Crystal & Symmetry & Case & Theory & Remark & Result & experiment \\
\hline
ordered MgSe0.25Te0.75 & P3m1 & - & GGA-PBE & - & calculated smallest valence-to-conduction band gap at the same k-point 1.947 eV & - \\
1T-CoTe2 & - & sheet, 3 layers & DFT-LDA & - & density of states within about 0.2 eV of the Fermi energy 0.576 states/eV per atom & - \\
Nb1 S8 W3 & Cm & sheet, 1 layer & r2SCAN+D3(BJ) & - & work function φ 5.92 eV & - \\
Au1 In1 Sn2 & P4/mmm & - & PET-OMat-S (machine-learned potential) & - & lowest ω_opt(Γ) (< 0 if imaginary) 41.01 cm^-1 & - \\
Cl1 K1 O4 & - & (001) film, about 7 Å thick, with Se for the outermost O & HSE06@PBE & - & IP 6.43 eV & - \\
Pt4 Ru1 & - & (001) film, about 14 Å thick ({110} on the underlying cubic axes) & GGA-PBEsol & - & unit cell dimension a 2.749 Å; b 3.871 Å; mean nearest-neighbour distance 2.669 Å; thickness d from the bottommost to the topmost atom 12.13 Å & - \\
orthorhombic perovskite SrZrO3 & Pnma & point defect F_O (site 2 of 2), 4.17% F & GGA-PBE & - & unit cell dimension a 5.881 Å; b 8.301 Å; cell length c 5.828 Å; avg. dopant–NN distance (2 neighbors) 2.278 Å; change in cell volume per atom 0.698 % & - \\
As1 Ga2 N1 (11-20) & P3m1 & 5.4 Å film & GGA-PBEsol & - & mean nearest-neighbour distance 2.036 Å; slab thickness between the outermost nuclei 4.521 Å; shortest interatomic distance d_min 1.867 Å & - \\
Ag1 In1 Se2 (100) & P4/nmm & 5.9 Å film & r2SCAN meta-GGA & - & density of states within about 0.2 eV of the Fermi energy 0.556 states/eV per atom & - \\
RbBS3 & P21/c & - & DFT-LDA & - & harmonic mean of the directional hole effective masses 1.198 m₀ & - \\
Ni1 Pt1 V1 (100) & Imm2 & 6.6 Å film & GGA-PBEsol & - & density of states within about 0.2 eV of the Fermi energy 1.181 states/eV per atom & - \\
BaZnAsF & P4/nmm & neutral Zn vacancy, 32-atom cell & PBE0 & - & calculated widest band gap in the vicinity of the Fermi level 1.182 eV; calculated occupied-unoccupied gap 0.000 eV; largest single-site spin moment (m_max) 0.000 Bohr magnetons & - \\
B2 CaCd & Pm-3m & - & GGA-PBEsol & - & unit cell dimension a 3.769 Å; crystallographic density Dx 4.728 g/cm³; mean nearest-neighbour distance 3.264 Å; shortest interatomic distance d_min 3.264 Å & a = 3.83 Å (bcc) \\
zincblende GaP & - & - & GGA-PBE & - & average volume per atom 21.3 Å^3/atom & volume = 20.24 Å³/atom (diffraction) \\
AuGa & Pnma & (100) surface, 9.3 Å film & r2SCAN meta-GGA & doubtful: it includes the strain energy of another functional's geometry & γ_surf 0.92 J m⁻² & - \\
Al2 Ga3 In1 P6 & R3 & neutral point defect Vac_Al (site 1 of 2), 24-atom cell, from the pure elements & GGA-PBEsol & - & E_form 4.70 eV & - \\
B1 Ga1 P2 & R3m & neutral point defect Vac_Ga, 28-atom cell & r2SCAN meta-GGA & doubtful: the moment doesn't fit the electron count, so bands are partly filled on this k-mesh & calculated widest band gap in the vicinity of the Fermi level 0.282 eV; calculated occupied-unoccupied gap 0.000 eV & - \\
ordered Zr0.5Ti0.5GeSi & P2 & - & MACE-MPA-0 (machine-learned potential) & - & Voigt–Reuss–Hill shear modulus 83.06 GPa; Young's modulus (Voigt–Reuss–Hill average) 205.2 GPa; Poisson's ratio (Hill) 0.235 & - \\
Hf1 S8 Sn3 & Cm & neutral point defect Vac_S (site 1 of 8), 24-atom cell & r2SCAN meta-GGA & doubtful & net spin magnetic moment per cell 0.150 Bohr magnetons; largest single-site spin moment (m_max) 0.024 Bohr magnetons & - \\
Co3NiSi4 & P21 & (001) surface, 8.9 Å film & GGA-PBEsol & - & work function φ 4.75 eV & - \\
AlN & F-43m & (110) surface, 10.9 Å film & GGA-PBE & - & γ_surf 2.22 J m⁻² & - \\
Sn4GeC3 & P-43m & - & GGA-PBE & - & unit cell dimension a 5.373 Å & - \\
N4 Ta3 W3 & P4mm & point defect O_N (site 4 of 4), 12.5% O & GGA-PBEsol & - & density of states within about 0.4 eV of the Fermi energy 0.304 states/eV per atom & - \\
β-Si3N4 (0001) & - & 5.8 Å film & rev-vdW-DF2 & - & EA 4.07 eV & Si3N4 (amorphous): electron affinity = 2.1 eV \\